First-principles data

According to DFT (LDA), the (110) surface of In (Im-3m) (13.2 Å film) (remark: doubtful: it includes the strain energy of another functional's geometry) has a surface energy γ of 0.50 J/m^2. Experimentally, In (I4/mmm) has a mean surface energy of 0.63 J/m² (generally measured just below the melting point).
According to DFT-r2SCAN, a (010)-oriented PbCd4S5 surface (No. 12) (7.8 Å thick) has an average nearest-neighbor distance ⟨dNN⟩ of 2.554 angstrom, a slab thickness d between the centres of the outermost atoms of 6.813 angstrom and a minimum distance between any two atoms of 2.470 angstrom.
According to DFT-PBEsol, the (100) surface of monoclinic AlGaO3 (C2/m) (11.8 Å film) has a calculated energy gap of 3.24 eV. In the lab, AlGaO3 (alloy, R-3c) shows a band gap of 6.45 eV (film, XPS energy-loss onset).
According to DFT-PBEsol, a tin atom occupying a gallium lattice site in Al3GaN4 (No. 221) (1 of 4 replaced) has a lattice constant a of 4.150 angstrom, a mean distance between the dopant and its 6 nearest neighbours of 2.136 angstrom and a lattice volume change on a per-atom basis of 4.112 %.
According to DFT-HSE06, the (11-20) surface of GaAl4Sb5 (R3m) (8.7 Å film) has an electron affinity (EA) of 3.95 eV.
According to DFT-HSE06, a sheet of GeBi2Te4 (R3m) (1 layer) has a calculated direct band gap of 0.832 eV. In the lab, bulk GeBi2Te4 (alloy, R-3m) shows a band gap of 0.18 eV (10 K, photon-energy-dependent ARPES).
According to DFT (LDA), a 2D form of SnBiSbTe4 (No. 11) (2 monolayers) has an ionization potential (IP) of 4.92 eV.
According to PET-MAD-S 1.6 (machine-learned potential), a (010)-oriented InGaAlN3 surface (No. 8) (9.8 Å thick) has a surface energy γ of 1.78 J/m^2.
According to DFT-r2SCAN, a neutral vacancy on the antimony sublattice in anti-La2O3-type Mg3Sb2 (in-plane strain: -1.5% biaxial, plane: (0001), cell size: 45 atoms, μ_Mg at the Mg-rich limit) (remark: doubtful: it includes the strain energy of another functional's geometry) has an E_form of 1.33 eV.
According to DFT-PBEsol, a phosphorus atom occupying an oxygen lattice site (site 1 of 9) in La5YO9 (No. 8) (1 of 18 replaced) has a calculated width of the largest electronic gap close to EF of 2.270 eV and a calculated energy gap between occupied and unoccupied states of 0.190 eV.
At the DFT-PBE level, a 2D form of Ge4TeSe3 shows an ionization potential (IP) of 4.41 eV.
At the DFT-PBEsol level, 6R-CaGe2 (R-3m) shows a lattice constant a of 3.990 angstrom, a lattice parameter c of 29.91 angstrom, a crystallographic density Dx of 4.479 g cm⁻³, an average nearest-neighbor distance ⟨dNN⟩ of 2.686 angstrom and a minimum distance between any two atoms of 2.521 angstrom. In the lab, CaGe2 (R-3m) shows a = 3.99, c = 30.645 Å (6-layer polytype, powder, X-ray diffraction).